Crystal  Space group  Case  Method  Result  expt.
rhombohedral NbKO<sub>3</sub>  No. 160  (11-20) in-plane biaxial strain of -4.5%  DFT-PBEsol  energy relative to the unstrained cell 52.21 meV/atom; mean in-plane stress, positive in tension -16.25 GPa  -
PbGeSi  P-3m1  on the lattice of SnGeSi  DFT-r2SCAN  density of states within about 0.2 eV of the Fermi level 0.350 states/eV per atom  -
C2H3N  P21/c  -  PET-OMAD-S+D3(BJ) (machine-learned potential)  volume 9.4 Å³ per atom  volume 11.06 Å³/atom (201 K, diffraction)
NbHfMgC  No. 10  -  DFT-PBEsol  elastic Debye temperature 347.2 K  -
CuKRb<sub>2</sub>Cs<sub>2</sub>Sb<sub>2</sub>  No. 166  -  DFT-HSE06  theoretical band gap 1.33 eV  -
V<sub>2</sub>Ba<sub>3</sub>O<sub>7</sub>  No. 139  -  DFT-HSE06  largest spin moment on one atom 1.099 μB  -
HfS2  -  sheet  DFT-PBEsol  hole mass (harmonic mean over directions) 0.239 m_e  -
Sn<sub>3</sub>S<sub>2</sub>Te<sub>4</sub>  No. 156  uniaxial strain ∥ [11-20]: +1.5%  HSE06+D3(BJ)  density of states within about 0.2 eV of the Fermi level 0.164 states/eV per atom  -
Ba3Ti2O7  Imm2  -3% biaxial strain in the (010) plane  LDA+U  mean electron effective mass 0.65 electron masses  -
Sc<sub>2</sub>LuLa<sub>3</sub>O<sub>9</sub>  No. 156  (0001) in-plane biaxial strain of -3%  DFT-HSE06  theoretical smallest direct gap 4.626 eV; energy relative to the unstrained cell 22.02 meV/atom; mean in-plane stress, positive in tension -8.541 GPa  -
GaNiMg<sub>2</sub>O<sub>6</sub>  No. 146  (0001) in-plane biaxial strain of -1%  GAM  net magnetic moment 0.10 μB per atom  -
MnMoWV  No. 131  uniaxial strain ∥ [001]: -0.5%  DFT-r2SCAN  mean transverse strain 0.118 %  -
pyrite-type MgTe<sub>2</sub>  -  -  rSCAN  mean electron effective mass 0.52 electron masses  -
SbCr<sub>2</sub>AlO<sub>6</sub>  No. 146  -  r2SCAN+rVV10  theoretical band gap 1.52 eV  -
InCoRhTi  No. 119  -  DFT-r2SCAN  net magnetic moment 0.00 μB per atom  -
AlGa<sub>2</sub>BiN<sub>4</sub>  No. 82  -  DFT-HSE06  theoretical band gap 1.05 eV  -